Simulation summary

Within hybrid DFT (HSE06), a neutral Pt antisite on the Al site (site 1 of 5) in monoclinic Pt3Cu2Al10 intermetallic (C2/m, no. 12) (45-atom cell, chemical potentials of the pure elements) (remark: doubtful: it includes the strain energy of another functional's geometry) is found to have a defect formation energy of 0.99 eV.
Within DFT (PBEsol), tetragonal Hf4CoZn intermetallic (P4/mmm, no. 123) is found to have a net moment of 0.04 μB per atom.
Within hybrid DFT (HSE06), monoclinic zirconium titanium tin telluride (ZrTiSn2Te8) (Cm, no. 8) is found to have a calculated band gap of 0.57 eV.
Within DFT (r2SCAN), tetragonal TaFe2Pt intermetallic (I-4m2, no. 119) (remark: doubtful: it includes the strain energy of another functional's geometry) is found to have an energy of formation of -0.27 eV per atom.
Within DFT (r2SCAN), the (010) surface of TaNbMo2 (Cmm2) (9.2 Å film) is found to have a density of states within about 0.2 eV of the Fermi level of 0.827 states/eV per atom.
Within r2SCAN-L, Ni10SiGe (P-1) is found to have a net moment of 0.19 μB per atom.
rhombohedral Bi1 Cs3 Cu1 Rb2 Sb1 (R3m, no. 160) was studied in PBE0, where its calculated band gap equals 1.85 eV.
A substitutional Ta impurity at the Ti site in Ruddlesden-Popper Sr2TiO4 (1/9 substitution) was studied in DD-r2SCANH (remark: doubtful), where its net spin moment of the cell equals 0.500 μB and its largest spin moment on one atom equals 0.079 μB.
Within HISS, Ge substituting for Si (4-fold site) in La2Pt4InSi3 (C222) (1 in 9) is found to have a density of states within about 0.4 eV of the Fermi level of 0.368 states/eV per atom.
Within PET-OMAD-S (machine-learned potential), rhombohedral Zr2V3Al intermetallic (R-3m, no. 166) is found to have an energy of formation of -0.12 eV per atom.
V8Pd (I4/mmm) was studied in rSCAN, where its density of states within about 0.4 eV of the Fermi level equals 1.093 states/eV per atom.
Within DFT (r2SCAN), a neutral H interstitial in Pt5AgSi (P4/mmm) (28-atom cell) is found to have a largest shift of a host atom of 0.051 Å.
trigonal S1 Sb2 Y3 (P-3m1, no. 164) was studied in DFT (r2SCAN), where its volume equals 26.9 Å³ per atom.
As measured, CsPbI3 (orthorhombic perovskite, Pnma) has an ionisation energy of 6.25 eV (film, UPS with fitted band onset). The (010) surface plane of γ-CsPbI3 (d_slab = 9.5 Å) was studied in hybrid DFT (HSE06), where its ionization potential equals 6.23 eV.
Within DFT (r2SCAN), monoclinic Cu1 Mg2 Si4 Sr2 Zn3 (Cm, no. 8) is found to have a density of states within about 0.4 eV of the Fermi level of 0.266 states/eV per atom and an energy of mixing from SrMgZn2Si2 and SrMgCu2Si2 in the P-3m1 structure of 2.262 meV/atom.
Within DFT (PBEsol), monoclinic gadolinium ruthenium oxide (GdRuO4) (P21/c, no. 14) (remark: not the ground state) is found to have a lattice constant a of 7.513 Å, a lattice constant b of 5.295 Å, a lattice constant c of 7.338 Å, a density of 7.449 g/cm³, a mean distance to the nearest neighbour of 1.977 Å and a β of the conventional cell of 100.1 °.
Within DFT (PBEsol), tetragonal VMoPt12Pd2 intermetallic (I4/mmm, no. 139) is found to have a volume of 14.8 Å³ per atom.
Within OFR2, a 2D form of monoclinic Pt3 S5 Te1 (Cm, no. 8) (2L) (remark: doubtful) is found to have an ionization potential of 4.74 eV.
Within SCAN, trigonal tantalum niobium nitride (TaNbN2) (P-3m1, no. 164) is found to have a density of states within about 0.4 eV of the Fermi level of 0.263 states/eV per atom.
Within PET-OMat-S (machine-learned potential), Co2GaSn3 (Fmm2) is found to have a volume of 17.5 Å³ per atom.
tetragonal Mg12In3Ga intermetallic (P4/mmm, no. 123) was studied in r2SCAN+SOC (remark: doubtful), where its density of states within about 0.4 eV of the Fermi level equals 0.350 states/eV per atom.
Within DFT (PBEsol), the (11-20) surface plane of rhombohedral BaRhCu2 intermetallic (R-3m, no. 166) (d_slab = 6.4 Å) is found to have a surface energy of 1.22 J/m².
A substitutional Bi impurity at the Sn site in tetragonal Mg7Sn intermetallic (I4/mmm, no. 139) (1/9 substitution) was studied in DFT (r2SCAN), where its lattice constant a equals 4.457 Å, its lattice constant c equals 18.22 Å, its mean distance from the doped site to its 12 nearest neighbours equals 3.214 Å and its change in volume per atom equals 0.442 %.
A substitutional Sn impurity at the Tl site in cubic sodium molybdenum thallium fluoride (NaMoTl2F6) (Fm-3m, no. 225) (1/8 substitution) was studied in PBEsol0 (remark: doubtful: the moment doesn't fit the electron count, so bands are partly filled on this k-mesh), where its calculated widest gap near the Fermi level equals 2.573 eV, its calculated gap between filled and empty levels equals 0.000 eV, its net spin moment of the cell equals 11.75 μB and its largest spin moment on one atom equals 1.958 μB.